| Formula | Symmetry | System | Theory | Remark | Volume [Å³ per atom] | expt. |
|---|---|---|---|---|---|---|
| Ta2O5 | Cmmm | -1% biaxial strain in the (100) plane | PET-OMat-S+D3(BJ) (machine-learned potential) | - | 14 | unstrained Ta2O5 (Pmmm): volume 12.73 Å³/atom (diffraction) |
| Y2CdS4 thiospinel | - | pressure: 1.5 GPa | r2SCAN+D3(BJ)-ATM | - | 25 | - |
| trigonal TiSiC2 | P3m1 | (0001) in-plane biaxial strain of +2.4% | DFT-PBE | - | 12 | - |
| tetragonal LaYCu2Sb4 (lanthanum yttrium copper antimonide) | P4mm | - | DFT-PBEsol | - | 23 | - |
| rhombohedral Zr3Si3N8 | R3 | uniaxial strain ∥ [0001]: +1% | DFT-PBE | - | 12 | - |
| monoclinic AuCu2Sn3 intermetallic | Cm | - | DFT (r2SCAN) | - | 20 | - |
| cubic barium zirconate | - | - | MACE-MPA-0 (machine-learned potential) | - | 15 | volume 14.73 Å³/atom (diffraction) |
| tetragonal ordered Ca0.5Sr0.5HfO3 | P4/mmm | pressure: 3 GPa | PET-OMat-S (machine-learned potential) | - | 14 | - |
| trigonal Y2PTe2S | P-3m1 | pressure: 8 GPa | PET-OMat-S (machine-learned potential) | - | 22 | - |
| InGa3Se4 | P3m1 | - | DFT (LDA) | - | 25 | - |
| rhombohedral silver tantalate | R-3c | - | MACE-MPA-0 (machine-learned potential) | - | 13 | AgTaO3 (R3c): volume 12.10 Å³/atom (diffraction) |
| Ga4Sb3Bi | P-4m2 | - | SevenNet-0+D3(BJ) (machine-learned potential) | - | 30 | - |
| Ti3Pd3GeSi2 | P-62m | - | PET-OMat-S (machine-learned potential) | - | 15 | - |
| hexagonal ordered In0.5Ga0.5Se0.5Te0.5 | P-6m2 | pressure: 4 GPa | PBE+D3(BJ) | - | 27 | - |
| rhombohedral Sr2BiTaO6 (strontium bismuth tantalum oxide) | R-3 | - | DFT (r2SCAN) | - | 15 | - |
| VFe2Al | Fm-3m | -3% uniaxial strain along [001] | DFT (LDA) | - | 11 | - |
| alpha-iron(II) sulfate | - | ferromagnetic configuration | DFT-PBE | - | 12 | FeSO4 (Pnma): volume 11.81 Å³/atom (293 K, diffraction) |
| orthorhombic Au2CuInSn4 intermetallic | Pmn21 | pressure: 0.5 GPa | DFT (r2SCAN) | - | 23 | - |
| rhombohedral Ti3VC2N2 | R3m | - | DFT (r2SCAN) | - | 10 | - |
| α-cristobalite silica | - | - | PBE+D3 | - | 14 | volume 14.27 Å³/atom (296 K, diffraction) |
| kesterite Cu2ZnSnSe4 | I-4 | - | DFT-PBE | - | 24 | Cu2ZnSnSe4 (I-42m): volume 22.93 Å³/atom (diffraction) |
| trigonal sulfur | P3221 | - | DFT-PBE | doubtful | 34 | S (Fddd): volume 25.76 Å³/atom (298 K, diffraction) |
| hexagonal Ni3CuIn2 intermetallic | P-6m2 | - | AM05 | - | 14 | - |
| cubic MgTi2O4 (magnesium titanium oxide) | Fd-3m | - | DFT-PBEsol | - | 11 | - |